Calculated properties

hexagonal Pd₂Si (P6̄2m, #189) | DFT-r2SCAN | cell volume per atom: 14 A^3/atom; vs measured: volume = 13.94 Å³/atom (diffraction)
monoclinic TiS₃ (P2₁/m, #11) | RPBE | highest phonon frequency as q → 0 including the nonanalytic term: 552 1/cm
dwornikite (NiSO₄·H₂O) | PBEsol, at 300 K with vibrations, on the crystal relaxed again in that | cell volume per atom: 10 A^3/atom; vs measured: volume = 9.49 Å³/atom (113 K, diffraction)
paraelectric SbSI | r2SCAN+rVV10, Reuss's bound, as under hydrostatic pressure | K0: 20 GPa
cementite (Fe3C) (Pnma) | rVV10 | K0: 204 GPa; vs measured: bulk modulus = 175 GPa (300 K, powder X-ray diffraction)
rhombohedral AgBiP₂Se₆ (R3̄, #148) | r2SCAN+D4 | calculated VBM–CBM gap: 1.7 eV; vs measured: band gap = 1.44 eV (single crystal, optical transmission)
L12 CoPt₃ | DFT-HSE06 | Co spin moment: 2.51 μB | Pt spin moment: 0.34 μB; vs measured: ordered moment = 1.64 μB (for Co, polarized neutron diffraction), ordered moment = 0.26 μB (L1_2 ordered, for Pt, bulk, chemically ordered, polarized neutron scattering)
beta-FeSO₄ | revPBE+D3 (remark: D3 may have made this false) | E_form: -1.2 eV per atom; vs measured: FeSO4 (phase not stated): formation enthalpy = -928.4 kJ/mol (298 K)
Zr2SnC MAX phase (P63/mmc) | r2SCAN+D4 | cell volume per atom: 18 A^3/atom
B4C (Cm) | revPBE | E_form: -0.1 eV per atom; vs measured: B4C (R-3m): formation enthalpy = -71 kJ/mol (298 K)
GaAs | PET-OMATPES (a learned potential that was trained on r2SCAN), at its own relaxed structure and not DFT's | cell volume per atom: 23 A^3/atom; vs measured: volume = 22.59 Å³/atom (diffraction)
orthorhombic Ba₂YInTe₅ (Cmc2₁, #36) | HSEsol | a: 4.507 angstrom | cell length b: 20.065 angstrom | c lattice constant: 14.066 angstrom; vs measured: a = 4.514, b = 20.087, c = 14.093 Å (153 K, X-ray diffraction, on the paper's own axes)
Rb4Ge(P2S6)2 (C2/c) | MS2 | cell volume per atom: 29 A^3/atom; vs measured: volume = 27.35 Å³/atom (293 K, diffraction)
CdSc2S4 (Fd-3m) | HSE06+D3 | cell volume per atom: 21 A^3/atom
alpha-Fe | r2SCAN+D4 | net magnetization: 2.6 μ_B/atom; vs measured: saturation moment per atom = 2.218 μB (0 K)
monoclinic Ga₄SnSe₇ (Pc, #7) | RPBE | a: 7.870 angstrom | cell length b: 6.990 angstrom | c lattice constant: 13.630 angstrom | beta: 104.91 °; vs measured: a = 7.577, b = 6.666, c = 13.023 Å (293 K, X-ray diffraction, on the paper's own axes)
andradite (Ca₃Fe₂Si₃O₁₂) | revPBE | K0: 125 GPa; vs measured: bulk modulus = 157 GPa (andradite, garnet, single crystal, 298 K, adiabatic, 96 mol% andradite)
chalcopyrite CuGaTe2 (I-42d) | DFT-HSE06 | cell volume per atom: 28 A^3/atom
rhombohedral Sc₃CrO₆ (R3̄, #148) | vdW-DF2 | cell volume per atom: 12 A^3/atom
Nb3Br8 (R-3m) | PBE+D3 | net magnetization: 0.0 μ_B/atom
FeSi-type OsSi (P2₁3, #198) | DFT-PBEsol | cell volume per atom: 13 A^3/atom; vs measured: volume = 13.22 Å³/atom (diffraction)
elpasolite Cs₂NaBiCl₆ | optB86b-vdW | E_form: -1.8 eV per atom
hexagonal Lu₅In₃ (P6₃/mcm, #193) | rVV10 | a: 8.899 angstrom | c lattice constant: 6.355 angstrom
NaIn(TeO3)2 (Pbca) | rev-vdW-DF2 | cell volume per atom: 15 A^3/atom; vs measured: volume = 14.96 Å³/atom (298 K, diffraction)